r2SCAN meta-GGA run on Na11Ca2Sc2As3 (space group P-3m1, No. 164) finished: ΔH_f = -0.50 eV atom⁻¹
r2SCAN meta-GGA run on ZnAl2SiN4 (space group I-42m), (110) surface finished: specific surface energy = 2.44 J m-2
r2SCAN with independent particles and HSE06's gap run on NaScTiO4 (space group Pnma) finished: Abbe number = 26.1
r2SCAN meta-GGA run on WS2 (space group P-62c) finished: theoretical Kane energy parameter of the lowest vertical band-to-band transition = 0.00 eV
r2SCAN meta-GGA run on HfOBr2 (space group Immm, No. 71) (remark: without LO-TO splitting) finished: maximum zone-center phonon frequency (no LO-TO splitting) = 457 cm^-1
r2SCAN meta-GGA run on Ba2In2BrF3 (space group Cmcm, No. 63) finished: ΔH_f = -2.79 eV atom⁻¹
r2SCAN+rVV10 run on ordered Mg0.5Hg0.5Te (space group R3m, No. 160) finished: magnetic moment per atom = 0.00 μB/atom
HSE06 hybrid DFT run on VS (space group P63/mmc) finished: theoretical bandgap = 2.67 eV
r2SCAN+rVV10 run on Ba3BiN (space group R-3m, No. 166), temperature: 300 finished: largest eigenvalue of κ_lat (r2SCAN, phonon BTE, T = 300 K) = 0.85 W/m·K, isotopically pure average lattice thermal conductivity at 300 K (r2SCAN, BTE) = 0.57 W/m·K, τ_4ph⁻¹/τ_tot⁻¹ for heat-carrying modes (r2SCAN-BTE, T = 300 K) = 22.8 %, phonon mean free path at 50% cumulative lattice thermal conductivity at 300 K (BTE, r2SCAN) = 1.9 nm, aa component of the lattice thermal conductivity tensor at 300 K (BTE with r2SCAN force constants) = 0.44 W/m·K, lattice thermal conductivity along the b axis at 300 K (BTE, r2SCAN) = 0.44 W/m·K
the Boltzmann equation for a metal (on r2SCAN's electron-phonon coupling, with PBEsol's spin-orbit correction) run on ScHf2N3 (space group I4/mmm, No. 139), spin-orbit: if heavy finished: phonon-limited electrical resistivity at 300 K (r2SCAN, including any spin-orbit correction) = 12.64 micro-ohm cm, electrical resistivity due to phonon scattering at 300 K in the direction of highest conductivity (r²SCAN plus any spin-orbit coupling correction) = 11.98 micro-ohm cm, maximum-to-minimum directional resistivity ratio from r2SCAN with any spin-orbit coupling correction = 1.19, electron MFP at 300 K (r²SCAN, incl. SOC correction if any) = 8.5 nm, Drude relaxation time at 300 K (r2SCAN, with any spin-orbit correction) = 7.9 fs, r2SCAN square-wire resistivity ρ (w = 8 nm, T = 300 K, any SOC correction included) = 22.7 micro-ohm cm
r2SCAN+rVV10 run on K5InSe4 (space group Pbca) finished: magnetic moment per atom = 0.00 μB/atom
r2SCAN+rVV10 run on sinoite (Si2ON2) finished: modulus of rigidity (G) = 101 GPa, Young modulus = 239 GPa; vs observed: shear modulus 90.6 GPa (polycrystal, 100% dense, ultrasonic pulse-echo overlap and resonance), Young's modulus 222 GPa (ceramic, hot pressed with 5 wt% MgO, 99% dense)